First-principles data

1. ZrPt9Al2 in P4/mmm: r2SCAN meta-GGA volume 15.2 Å³/atom
2. La2Pd3Zn6 in #189: r2SCAN meta-GGA volume 19.1 Å³/atom
3. Y6GeAs2Te3 in #12: r²SCAN+rVV10 volume 26.9 Å³/atom
4. ScPaS3 in #63: r2SCAN meta-GGA volume 21.0 Å³/atom
5. SrCuOSe in #186: r2SCAN meta-GGA volume 19.8 Å³/atom
6. FePO4 in P63mc: r²SCAN+U volume 19.7 Å³/atom; vs experiment: FePO4 (P3121): volume = 13.73 Å³/atom (diffraction)
7. Sc3NiRh in #11: r2SCAN meta-GGA volume 18.5 Å³/atom
8. Ba4CaIr3O12 in C2/m: r2SCAN meta-GGA volume 14.7 Å³/atom
9. HfZr2Au in #99: r2SCAN meta-GGA volume 21.3 Å³/atom
10. KMgHBr2 in #123: r2SCAN meta-GGA volume 23.3 Å³/atom
11. hexagonal Cu3P: r2SCAN meta-GGA volume 12.3 Å³/atom; vs experiment: volume = 12.48 Å³/atom (diffraction)
12. W2Rh3Pt3 in #6: r2SCAN meta-GGA volume 14.7 Å³/atom